Computed values

CdCl2 (C2/m, monoclinic); r2SCAN+D4; average volume per atom: 24.9 Å3/atom; vs measured: CdCl2 (R-3m): volume = 24.94 Å³/atom (diffraction)
DyNiIn (P-62m, hexagonal); r2SCAN; average volume per atom: 19.8 Å3/atom
LiLuO2 (I4_1/amd, tetragonal); r2SCAN; average volume per atom: 11.9 Å3/atom
Sr2LaCu4 (R-3m); PBE; average volume per atom: 27.0 Å3/atom